Computed values

| formula | space group | system | functional | remark | result | expt. |
|---|---|---|---|---|---|---|
| CoRu3 (10-10) surface | P6_3/mmc | 9.1 Å film | GGA-PBEsol | - | surface energy per unit area 3.30 J/m^2 | - |
| Hf4Co7Ge6 | Im-3m | Ir substituting for Co (6-fold site), 1 in 14 | r²SCAN | - | lattice parameter a 7.804 Å; mean distance between the dopant and its 6 nearest neighbours 2.539 Å; lattice volume change on a per-atom basis 0.942 % | - |
| LiBi3O4At2 | Amm2 | (110) surface, 5.9 Å film | GGA-PBEsol | doubtful: the cell isn't fully relaxed | calculated lowest direct band-gap energy E_dir 1.254 eV | - |
| VTi3Zr2N8 | Cm | - | PET-OMat-S (machine-learned potential) | - | Debye characteristic temperature from elastic data 782.9 K | - |
| Nb2ZrC2 | Immm | - | HSEsol | - | calculated energy gap 0.00 eV | - |
| Pb4S2SeTe | Pm | Sb substituting for S (site 1 of 2), 1 in 8 | r2SCAN+rVV10 | - | calculated largest energy gap near the Fermi level 0.427 eV; calculated highest occupied to lowest unoccupied eigenvalue gap 0.000 eV | - |
| Al3Co2Ru | P4/mmm | - | r²SCAN | - | lattice parameter a 2.887 Å; c 8.638 Å | - |
| CuC4N2H4Cl2 | C2/m | 2D sheet, 1 layer | r2SCAN+D3(BJ)-ATM | - | cleaving energy 0.29 J/m^2 | - |
| AlSrSiH | P3m1 | - | LDA | doubtful: it includes the strain energy of another functional's geometry | enthalpy of formation -0.52 eV per atom | - |
| Au3Co2Hf3 | P-62m | - | vdW-DF-C09 | - | density of electronic states g(E) within roughly 0.2 eV on either side of the Fermi level 0.597 states/eV per atom | - |
| Hf2Si | I4/mcm | Lu replacing Hf (Lu_Hf), 1 in 16 | r²SCAN | - | density of electronic states g(E) within roughly 0.4 eV on either side of the Fermi level 0.465 states/eV per atom | - |
| Au2CoY8 | C2/m | - | GGA-PBEsol | - | density of electronic states g(E) within roughly 0.4 eV on either side of the Fermi level 0.925 states/eV per atom | - |
| LiCuGa2Se4 | I-42m | Zn substituting for Ga, 1 in 10 | GGA-PBEsol | - | substitution energy 0.50 eV | - |
| MgB7 | C2/m | N substituting for B (site 2 of 5), 1 in 56 | HSE | - | calculated largest energy gap near the Fermi level 1.189 eV; calculated highest occupied to lowest unoccupied eigenvalue gap 0.613 eV | undoped MgB7 (Imma): band gap 1.9 eV (single crystal, UV-vis spectroscopy) |
| Y4AsTe3 (100) surface | I4/mmm | 6.0 Å film | GGA-PBEsol | doubtful | density of electronic states g(E) within roughly 0.2 eV on either side of the Fermi level 0.481 states/eV per atom | - |
| Zr5C2N3 (110) surface | I4/mmm | 6.9 Å film | GGA-PBEsol | - | WF 2.87 eV | - |